Computed values

| Crystal | Space group | System | Method | Remark | Result | expt. |
|---|---|---|---|---|---|---|
| KCdAs | P4/nmm | - | PBEsol+D3 | doubtful: it includes the strain energy of another functional's geometry | E_f -0.42 eV per atom | - |
| hexagonal diamond Si | P6₃/mmc | uniaxial [0001] strain of -1% | GFN1-xTB (tight binding) | without LO-TO splitting | top zone-centre optical mode 442 cm^-1 | unstrained Si (4-layer polytype, P63/mmc): highest zone-centre phonon 516 cm⁻¹ (powder, Raman at room temperature) |
| Sc₄P₃N | Pm3̄m | - | PET-OMat-S (machine-learned potential) | - | Voigt–Reuss–Hill shear modulus 67.30 GPa; aggregate Young's modulus Y (VRH) 167.9 GPa; maximum phonon frequency at Γ (simulation cell) 368.4 cm^-1; ν_VRH 0.247; longitudinal wave velocity of the polycrystalline aggregate 7.606 km/s; speed of sound (shear waves, polycrystal) 4.406 km/s | - |
| AuMg₃Zn₂ | Amm2 | - | HSE06 hybrid DFT | - | B0 63 GPa | - |
| ZrAuZn4 | P6/mmm | +1.6% biaxial strain in the (11-20) plane, other dimensions held | r2SCAN+SOC | - | computed bandgap 0.00 eV | - |
| Cd3HgTe4 | R3m | - | evGW0@r2SCAN | - | computed min. direct gap 0.942 eV | Cd0.75Hg0.25Te (alloy, F-43m): optical gap 1.03 eV (film, electrodeposited, annealed at 300 C, optical absorption) |
| BaSrCu2Cr2As4 | C222 | - | HSE06 hybrid DFT | - | computed bandgap 0.00 eV | - |
| ordered Ga₀.₇₅Al₀.₂₅As₀.₂₅Sb₀.₇₅ | Pmm2 | (100) biaxial strain, ε = -1.2% | GGA-PBEsol | - | lowest zone-center optical phonon frequency (negative if imaginary) 48.44 cm^-1 | - |
| Co₃Si | P6₃/mmc | uniaxial [0001] strain of +2.4% | DFT-LDA | - | mean density of states in a window of roughly ±0.2 eV centred on EF 1.117 states/eV per atom; ΔE vs. the undeformed cell 8.026 meV/atom; tension-positive uniaxial stress 10.23 GPa | - |
| YAu₃Ge | P4mm | - | r2SCAN meta-GGA | - | ρλ figure of merit for c-axis transport 12.96 10⁻¹⁶ Ω m² | - |
| Pt₃Se₂S₆ | P1 | - | r2SCAN meta-GGA | - | mass per unit volume 7.543 g/cm3; average nearest-neighbor distance ⟨dNN⟩ 2.294 Å; lattice parameter a 5.879 Å; cell parameter along the b axis 5.905 Å; c-axis length 5.935 Å; average nearest-neighbor distance around Se (CN = 3) 2.439 Å | - |
| K₅H₄F | R3̄m | - | r2SCAN meta-GGA | - | lowest zone-center optical phonon frequency (negative if imaginary) 51.45 cm^-1 | - |